Simulation summary

formula & space group & functional & average volume per atom [A^3/atom] & experimental value \\
\hline
EuPtGe$_{3}$ & I4mm, #107 & DFT (r2SCAN) & 20.1 & volume 20.05 Å³/atom (293 K, diffraction) \\
SrCaSn6 & P4/mmm & DFT (r2SCAN) & 27.5 & - \\
SmCuTeS & Pbca, #61 & DFT (r2SCAN) & 22.7 & volume 22.36 Å³/atom (153 K, diffraction) \\
Ca$_{2}$Cu$_{3}$AgP$_{4}$ & P-4m2, #115 & DFT (r2SCAN) & 16.6 & - \\
ordered Mg$_{0.25}$Hg$_{0.75}$Br$_{2}$ & R-3m, #166 & r2SCAN+rVV10 & 28.9 & - \\
Gd(SO$_{4}$)(OH) & P2$_{1}$/c, #14 & DFT (r2SCAN) & 11.0 & volume 10.84 Å³/atom (100 K, diffraction) \\
Mg$_{30}$AlVO$_{32}$ & P4/mmm, #123 & r2SCAN+U & 9.4 & - \\
Nb5ZnB2 & I4/mcm & DFT (r2SCAN) & 14.4 & - \\
CaMnSe$_{2}$ & P-3m1, #164 & DFT (r2SCAN) & 23.1 & - \\
TaRh3Zn2 & Cmmm & DFT (r2SCAN) & 14.2 & - \\
Sr$_{2}$BiInTe$_{5}$ & Cmc2$_{1}$, #36 & r2SCAN+rVV10 & 34.5 & - \\
Ba$_{3}$In$_{3}$Ga$_{2}$ & P6$_{3}$/mmc, #194 & DFT (r2SCAN) & 31.6 & - \\